Computed values

Hf4Zr2CN5(010) (C2/m), 14.5 Å thin film
functional: r2SCAN
calculated bandgap: 0.00 eV

CoPdNi4 (P3m1), (11-20) surface, 5.1 Å film
functional: PBEsol
calculated bandgap: 0.00 eV

WSSe (P-6m2)
functional: HSE06+D3(BJ)
calculated bandgap: 1.18 eV
measured: WSSe (P3m1): optical gap 1.9 eV (film, 1 layer, 0 K, photoluminescence)

MgCd4Se5, (010)-cut slab, ~9 Å thick ({110} of the parent cubic lattice), outermost Se replaced by S
functional: HISS
calculated bandgap: 3.00 eV

RbLiSnCl6(11-20) (P312), 9.7 Å thin film
functional: PBEsol+D3(BJ)
calculated bandgap: 1.04 eV

Ba2SrCaTe4 (P2/m)
functional: r2SCAN+rVV10
calculated bandgap: 1.88 eV

CoCuAl5(11-20) (R3m), 7.0 Å thin film
functional: optPBE-vdW
calculated bandgap: 0.00 eV

zirconium disulphide (ZrS2) (Fd-3m), (001) face, 10.3 Å thin film
functional: HSE06
calculated bandgap: 1.50 eV
measured: bulk ZrS2 (1T, P-3m1): band gap 1.68 eV

CdHg4S2Se3 (Imm2)
functional: HISS
calculated bandgap: 0.66 eV

BaSrCaAg3O6 (Cm)
functional: LDA
calculated bandgap: 0.00 eV

Cu4Hg2PbGeS6Se2 (Cm)
functional: HSE12s
calculated bandgap: 0.41 eV

Zr4GaSi, (101)-cut slab, approximately 8 Å thick, indexed in the unit cell of the ordered structure
functional: HSE06
calculated bandgap: 0.00 eV

Ge2SSe (P2_1/c)
functional: HSE12
calculated bandgap: 1.60 eV
measured: Ge2SSe (alloy, Pnma): band gap 1.38 eV (polarised absorption and photoreflectance)

MgSc2Pd3 (P4/mmm), (110) surface, 9.3 Å film
functional: HSE06
calculated bandgap: 0.00 eV

Sc2NiAl, (110) film, about 9 Å thick, with Mg for the outermost Al
functional: r2SCAN
calculated bandgap: 0.00 eV

ScCuB (Cmcm), (100) surface, 5.1 Å film
functional: r2SCAN+D3(BJ)-ATM
calculated bandgap: 0.00 eV